In the lab, unstrained MoP (P-6m2) shows a highest zone-centre phonon of 409 cm⁻¹ (single crystal, Raman at room temperature).
Q: What does PET-MAD-S 1.6 (machine-learned potential) give for MoP in P-6m2 (+0.8% uniaxial strain along [1-100]) (remark: without LO-TO splitting)?
A: The highest zone-center phonon is 368 cm-1.

Q: What does BEEF-vdW give for La2PBr2 in #12?
A: The density of states within about 0.4 eV of the Fermi level is 0.396 states/eV per atom.

Task: estimate the mTASK result for Cs2AlBr5 in #123.
Answer: electron effective mass 0.77 m_e

As measured, CdS (F-43m) has a band gap of 2.4 eV (zincblende, 300 K, direct).
Task: estimate the r2SCAN0 result for zinc-blende CdS in F-43m.
Answer: computed smallest direct gap 3.034 eV

Q: What does HSE06 hybrid DFT give for BaSr2MgSi2O8 in P-3m1?
A: The volume is 13.1 Å³/atom.

Task: estimate the HSE12 result for V2MoO8 in #35 ((001)-plane biaxial strain: +1%).
Answer: computed band gap 2.51 eV

Q: What does optPBE-vdW give for NaCl-type BaPo?
A: The volume is 46.9 Å³/atom.

Q: What does r2SCAN meta-GGA give for CaWO4 in I41/a (+1.5% shear strain between [001] and [110])?
A: The energy relative to the unstrained cell is 0.310 meV/atom and the shear stress is 0.510 GPa.

Task: estimate the vdW-DF-C09 result for Mg5S2Se2Te in R3m.
Answer: volume 26.5 Å³/atom

Q: What does r2SCAN meta-GGA give for ordered Mg0.6Zn0.4S0.6Se0.4 in #160 (under 1 GPa)?
A: The static dielectric constant is 7.3.

Task: estimate the MACE-MPA-0 (machine-learned potential) result for Ca6Pd2SbAu3 in #71.
Answer: bulk modulus 46 GPa

As measured, unstrained LaFeGe3 (I4mm) has a = 4.366, c = 9.973 Å (295 K, diffraction).
Q: What does r2SCAN meta-GGA give for LaFeGe3 in #107 ((001)-plane biaxial strain: -2.25%)?
A: The lattice constant a is 4.242 Å, the lattice constant c is 10.14 Å, the density is 7.513 g/cm³, the mean distance to the nearest neighbour is 2.445 Å, the shortest distance from La to its first shell of neighbours is 3.056 Å and the longest distance from La to its first shell of neighbours is 3.438 Å.

Q: What does r2SCAN+D3(BJ)-ATM give for Hg3STeSe in #9?
A: The formation energy is -0.22 eV/atom.

Q: What does r2SCAN-L give for KAgPtF6 in P312?
A: The formation energy is -1.80 eV/atom.

Q: What does GGA-PBEsol give for ordered InAs0.4Sb0.6 in #119?
A: The bulk modulus is 47 GPa.

Task: estimate the PET-MAD-S 1.6 (machine-learned potential) result for LaAg2Al2 in #139 ((110)-plane biaxial strain: -0.75%) (remark: doubtful: it relaxed to a cell whose proportions differ from the given one's by over 8%).
Answer: volume 21.0 Å³/atom

Task: estimate the r2SCAN meta-GGA result for Pd2Pt3Ag4 in #42.
Answer: mean distance from Pt to its 12 nearest neighbours 2.820 Å

Task: estimate the HSE06 hybrid DFT result for half-Heusler TiPtGe.
Answer: computed band gap 1.64 eV

Q: What does HSE06 hybrid DFT give for SrNi2Al3 in P6/mmm?
A: The density of states within about 0.2 eV of the Fermi level is 0.623 states/eV per atom.

Q: What does PET-OMAD-S (machine-learned potential) give for ordered Ba5Sb0.5P3.5 in #5?
A: The transverse speed of sound in a polycrystal is 1.738 km/s and the elastic Debye temperature is 181.2 K.

Task: estimate the r2SCAN meta-GGA result for Rh3PtAl4 in #47 (remark: without LO-TO splitting).
Answer: highest zone-center phonon 340 cm-1

Task: estimate the r2SCAN meta-GGA result for Li2ZrSe3 in C2/m.
Answer: mean electronic relative permittivity 7.712 and long-wavelength refractive index (mean over directions) 2.777

Q: What does TPSS give for Sr2TaNbO7 in #8 (remark: doubtful: it includes the strain energy of another functional's geometry)?
A: The energy of mixing from Sr2Nb2O7 and Sr2Ta2O7 in the C2/m structure is 0.064 meV/atom.

Task: estimate the r2SCAN meta-GGA result for In2PAs in R-3m.
Answer: lowest optical phonon at the zone centre (negative if imaginary) 33.11 cm⁻¹, mean lattice thermal conductivity at 300 K 16.82 W/(m K) and mean lattice thermal conductivity at 300 K with a single isotope of each element 16.86 W/(m K)

Task: estimate the GGA-PBEsol result for Ca2Y2AgAuTe6 in #38 ((001)-plane biaxial strain: -2%).
Answer: volume 27.4 Å³/atom

Task: estimate the PET-OMat-S (machine-learned potential) result for Na2LiSbSe4 in #82.
Answer: formation energy -0.74 eV/atom

Task: estimate the MACE-MPA-0 (machine-learned potential) result for ordered Ga2.5In1.5N3As in #156 (remark: without LO-TO splitting).
Answer: highest zone-center phonon 651 cm-1

Task: estimate the HSE12s+SOC result for MgLuPt2Al2 in P-3m1 (on the lattice of MgLaPt2Al2).
Answer: density of states within about 0.2 eV of the Fermi level 0.414 states/eV per atom

Task: estimate the HSE06 hybrid DFT result for Na4ZnAs2 in R-3m.
Answer: volume 27.2 Å³/atom

Task: estimate the rigid-ion Morse (force field) result for MgNiO2 in #141 ((001)-plane biaxial strain: +2%) (remark: not the ground state).
Answer: lowest optical phonon at the zone centre (negative if imaginary) 171.8 cm⁻¹

Q: What does HSE03 give for rocksalt ZnSe ((001)-plane biaxial strain: +1%)?
A: The density of states within about 0.2 eV of the Fermi level is 0.194 states/eV per atom, the mean Fermi velocity is 4.066 10⁵ m/s, the energy relative to the unstrained cell is 1.548 meV/atom and the mean in-plane stress, positive in tension is 1.237 GPa.

Task: estimate the PET-OMat-S+D3(BJ) (machine-learned potential) result for HfSnSSe3 in #156.
Answer: volume 24.2 Å³/atom